Calculated properties

When MgCrO2 [R-3m] is calculated with DFT (LDA) (remark: not the ground state), the magnetic moment is 0.54 μB per atom.

We ran DFT-r2SCAN on LiI [P63mc] and found that its volume is 33.3 Å³ per atom. Experiment gives LiI (Fm-3m) a volume of 27.00 Å³/atom (diffraction).

We ran AM05 on zincblende ZnTe (remark: doubtful) and found that its mean electronic relative permittivity is 9.140. In experiments on it, the electronic permittivity is 7.28.

We ran DFT-PBEsol on GaAlP2 [P3m1] (uniaxially strained by -1% along [11-20]) and found that its energy relative to the unstrained cell is 0.844 meV/atom and its uniaxial stress, positive in tension is -1.336 GPa.

We ran DFT-PBEsol on Sr2TiNbSe6 [P-3m1] (at the lattice parameters of Ba2TiNbSe6) and found that its calculated band gap is 0.00 eV.

When SnSi11 [C2] is calculated with GFN1-xTB (tight binding) (remark: doubtful: the gap is so narrow that the bands may be inverted), the electron effective mass is 0.34 electron masses.

When fluorite-type CoSi2 [Fm-3m] is calculated with DFT-PBE (remark: without LO-TO splitting), the highest zone-center phonon is 335 cm⁻¹.

We ran PBEsol+D3 on Cs2SiF6 [Fm-3m] and found that its volume is 18.0 Å³ per atom. In the lab, it shows a volume of 19.52 Å³/atom (diffraction).

When CdMnTe2 [P-3m1] is calculated with DFT-PBEsol, the density of states within about 0.2 eV of the Fermi level is 0.291 states/eV per atom, the mean Fermi velocity is 3.801 10⁵ m/s, the spin polarisation near the Fermi level is 16.76 % and the largest spin moment on one atom is 4.136 μB.

When K2PdC2 [P-3m1] (at the lattice parameters of Rb2PdC2) is calculated with GW (G₀W₀@LDA), the calculated band gap is 1.81 eV. Measurements on K2PdC2 (P-3m1) find an optical gap of 2.55 eV (at the absorption edge's inflection point, at an unstated temperature, by diffuse reflectance, on a powder).

We ran DFT-PBE on LiAuCl2 [P4/mmm] and found that its calculated band gap is 0.33 eV.

When AlInGa2Sb4 [P-4m2] (-1.5% biaxial strain in the (100) plane) is calculated with AM05, the volume is 30.1 Å³ per atom.

When Hg3ZnS2Se2 [Cm] is calculated with DFT (LDA), the lowest optical phonon at the zone centre (negative if imaginary) is 19.59 cm⁻¹.

We ran DFT (LDA) on Fe2Co2N [P4/mmm] (-0.8% biaxial strain in the (001) plane) and found that its density of states within about 0.2 eV of the Fermi level is 1.111 states/eV per atom, its spin polarisation near the Fermi level is -22.12 % and its largest spin moment on one atom is 2.073 μB.

When Pb5ZrMn4O15 [Pmm2] is calculated with PBE+U, the magnetic moment is 0.48 μB per atom.

When SmS [Fm-3m] (uniaxially strained by +1% along [110]) is calculated with DFT-PBEsol, the calculated band gap is 0.00 eV. Measurements on unstrained SmS (semiconducting, Fm-3m) find a band gap of 0.2 eV (4f-5d separation).

When 3C-SiC is calculated with PBE+D3 (remark: doubtful: it includes the strain energy of another functional's geometry), the energy relative to the R3m structure is -0.38 meV/atom.

When orthorhombic TiNiSi [Pnma] is calculated with DFT-PBEsol, the density is 5.822 g/cm³, the mean distance to the nearest neighbour is 2.375 Å, the lattice constant a is 6.093 Å, the lattice constant b is 3.626 Å, the lattice constant c is 6.952 Å and the mean distance from the Ni site to its 4 nearest neighbours is 2.307 Å. When it is measured, a = 6.139 Å (powder, Guinier X-ray diffraction, on the paper's own axes).

We ran DFT-PBE on L12 PtNi3 [Pm-3m] and found that its magnetic moment is 0.60 μB per atom. Experimentally, it has a saturation moment per atom of 0.38 μB (Cu3Au type (L1_2), ordered, annealed, ordered; extrapolated to 0 K).

When PtNi2 [I4/mmm] (at the lattice parameters of FeNi2) is calculated with rev-vdW-DF2, the calculated band gap is 0.00 eV.

We ran HSE06@PBE on a nanosheet of SnBiInTe4 and found that its calculated smallest direct gap is 0.981 eV.

When HfTiO4 [I-4m2] (at 5 GPa) is calculated with DFT-PBEsol, the volume is 12.3 Å³ per atom.

We ran HSE06@PBE on chalcopyrite AgInS2 [I-42d] and found that its calculated smallest direct gap is 1.363 eV. In the lab, it shows a band gap of 1.91 eV (chalcopyrite, 300 K, direct, photoconductivity).

When HfSTe [P3m1] (-2% uniaxial strain along [11-20]) is calculated with PBE+D3(BJ), the lattice constant a is 3.725 Å, the lattice constant c is 6.268 Å, the density is 7.544 g/cm³, the mean distance to the nearest neighbour is 2.638 Å, the shortest distance from S to its first shell of neighbours is 2.520 Å and the longest distance from S to its first shell of neighbours is 2.531 Å.